MEAM (force field) run on hexagonal close-packed Ti, biaxial ε∥ = -0.8%, (0001) plane finished: E_strain = 1.381 meV per atom, average in-plane stress (tensile positive) = -1.597 GPa
DFT (PBEsol) run on L10 CuNi finished: ρ0λ along c = 8.669 10⁻¹⁶ Ω m²
DFT-LDA run on half-Heusler RhTiSb finished: calculated minimum direct energy gap = 1.699 eV
DFT (PBEsol) run on A-type Y2O3 (P-3m1, trigonal) finished: shear modulus (VRH average) = 51.42 GPa, isotropic Young's modulus in the Voigt–Reuss–Hill (VRH) scheme = 138.6 GPa, stiffness matrix element C11 = 259.1 GPa, stiffness matrix element C12 = 149.4 GPa, stiffness matrix element C13 = 101.3 GPa; vs measured: Y2O3 (Ia-3): shear modulus 65.9 GPa (ceramic, dynamic elastic sphere resonance), Young's modulus 175 GPa (298 K)
DFT (PBEsol) run on ordered Sn0.25Si0.75 (Fmm2, orthorhombic), biaxial ε∥ = +1%, (001) plane finished: transverse elastic wave velocity in the polycrystal = 3.222 km s⁻¹, Debye characteristic temperature from elastic data = 366.2 K
HSE06@PBE run on GaSrGeH (P3m1, trigonal), at the lattice parameters of BaGaGeH finished: calculated minimum direct energy gap = 0.708 eV
GLLB-SC run on InAlP2 (P3m1) finished: orientationally averaged effective hole mass (harmonic average) = 0.362 m_e
DFT (PBEsol) run on sphalerite (ZnS), biaxial ε∥ = +0.8%, (001) plane finished: bulk modulus B0 = 78 GPa; vs measured: unstrained ZnS (sphalerite, F-43m): bulk modulus 75.2 GPa (isotropic polycrystal average)
SCAN run on LiKSe (P4/nmm, tetragonal) finished: mean atomic volume = 24.2 A^3/atom; vs measured: volume 24.62 Å³/atom (diffraction)
DFT (PBEsol) run on VSb2 (I4/mcm, tetragonal) finished: ρ0λ along c = 11.79 10⁻¹⁶ Ω m²
PBE+D3(BJ) run on CuMgO2 (R3m, rhombohedral) (remark: doubtful: it includes the strain energy of another functional's geometry) finished: formation energy = -1.48 eV atom⁻¹
rigid-ion Morse (force field) run on alpha-quartz SiO2 (P3121) finished: mean atomic volume = 12.7 A^3/atom; vs measured: volume 12.55 Å³/atom (diffraction)
DFT (PBEsol) run on GaIn2N3 (Immm, orthorhombic) (remark: without LO-TO splitting) finished: ω_max(Γ) = 538 cm-1
DFT (PBEsol) run on VNbC2 (P-6m2, hexagonal) finished: bulk resistivity at room temperature = 23.8 micro-ohm cm
DFT (PBEsol) run on TaAs2 (I4/mmm) finished: stiffness matrix element C13 = 89.71 GPa, stiffness matrix element C33 = 284.6 GPa, stiffness matrix element C44 = 77.01 GPa, orientationally averaged unscreened plasma frequency = 8.287 eV, ħω_p,ab = 8.400 eV, ωp ∥ c = 8.058 eV
r2SCAN meta-GGA run on HfTiCP (P4/mmm, tetragonal) finished: formation energy = -0.80 eV atom⁻¹